Computed values

At the r2SCAN+D3(BJ) level, C$_{6}$H$_{4}$ClNO$_{2}$ [No. 1] (at 6 GPa) shows a lattice parameter a of 3.309 Å, a b lattice parameter of 6.384 Å, a unit-cell edge length c of 6.619 Å, a density of 2.152 g cm⁻³, a mean distance to the closest neighbouring atom of 1.206 Å and a shortest H–neighbor distance in the first coordination shell of 1.075 Å. Experiment gives C6H4ClNO2 (P1) a = 3.678, b = 6.937, c = 7.037 Å (single crystal, 90 K, single-crystal X-ray diffraction, on the paper's own axes). At the r2SCAN+rVV10 level, PbS [Cmcm] (at 8 GPa) shows a lattice parameter a of 3.962 Å, a b lattice parameter of 11.00 Å, a unit-cell edge length c of 4.161 Å, a density of 8.765 g cm⁻³, a mean distance to the closest neighbouring atom of 2.652 Å and a shortest Pb–neighbor distance in the first coordination shell of 2.652 Å. Experimentally, PbS (Fm-3m) at ambient pressure has a density of 7.597 g/cm³. According to PBEsol, Pd9Ni2Te [P4/mmm] has a lattice parameter a of 3.897 Å, a unit-cell edge length c of 11.51 Å, a density of 11.43 g cm⁻³ and a mean distance to the closest neighbouring atom of 2.681 Å. According to r2SCAN, CoPtIr2Ge2Si6 [Pm] has a lattice parameter a of 7.023 Å, a b lattice parameter of 3.942 Å, a unit-cell edge length c of 7.054 Å, a density of 8.659 g cm⁻³, a mean distance to the closest neighbouring atom of 2.379 Å and a β (conventional cell) of 110.7 deg. According to r2SCAN, Cu6Ge [R-3m] has a lattice parameter a of 4.079 Å, a unit-cell edge length c of 17.52 Å, a density of 8.958 g cm⁻³, a mean distance to the closest neighbouring atom of 2.470 Å, a shortest Ge–neighbor distance in the first coordination shell of 2.501 Å and a distance from Ge to its farthest first-shell neighbor of 2.509 Å. At the r2SCAN level, Ti$_{3}$IrPdIn$_{3}$ [No. 174] shows a lattice parameter a of 7.350 Å, a unit-cell edge length c of 3.072 Å, a density of 9.088 g cm⁻³ and a mean distance to the closest neighbouring atom of 2.719 Å. According to r2SCAN, Ba$_{3}$ZrTi$_{2}$O$_{9}$ [No. 25] (at 3 GPa) has a lattice parameter a of 4.056 Å, a b lattice parameter of 12.04 Å, a unit-cell edge length c of 4.117 Å, a density of 6.134 g cm⁻³, a mean distance to the closest neighbouring atom of 2.119 Å and a shortest Zr–neighbor distance in the first coordination shell of 2.028 Å. According to HSE06, Ge$_{2}$Bi$_{2}$Te$_{5}$ [No. 8] (+0.8% biaxial strain in the (100) plane) has a lattice parameter a of 13.77 Å, a b lattice parameter of 6.182 Å, a unit-cell edge length c of 9.771 Å, a density of 6.634 g cm⁻³, a mean distance to the closest neighbouring atom of 2.839 Å and a shortest Bi–neighbor distance in the first coordination shell of 2.918 Å. Measurements on unstrained Ge2Bi2Te5 (trigonal, P-3m1) find a density of 7.28 g/cm³ (87 K, from X-ray cell). According to r2SCAN, Cu$_{7}$AuIn [No. 44] has a lattice parameter a of 3.643 Å, a b lattice parameter of 8.095 Å, a unit-cell edge length c of 8.097 Å, a density of 10.52 g cm⁻³ and a mean distance to the closest neighbouring atom of 2.554 Å. At the r2SCAN level, Ga$_{2}$AsSb [No. 39] shows a lattice parameter a of 8.364 Å, a b lattice parameter of 8.355 Å, a unit-cell edge length c of 11.76 Å, a density of 5.434 g cm⁻³ and a mean distance to the closest neighbouring atom of 2.507 Å. At the r2SCAN+rVV10 level, Zr$_{4}$Se$_{2}$TeS$_{5}$ [No. 8] shows a lattice parameter a of 12.42 Å, a b lattice parameter of 7.473 Å, a unit-cell edge length c of 8.816 Å, a density of 4.489 g cm⁻³, a mean distance to the closest neighbouring atom of 2.605 Å and a β (conventional cell) of 132.8 deg. According to rev-vdW-DF2, chromium sulfide chloride [No. 156] (at 2 GPa) has a lattice parameter a of 3.381 Å, a unit-cell edge length c of 5.546 Å, a density of 3.614 g cm⁻³, a mean distance to the closest neighbouring atom of 2.359 Å, a shortest Cr–neighbor distance in the first coordination shell of 2.309 Å and a distance from Cr to its farthest first-shell neighbor of 2.458 Å.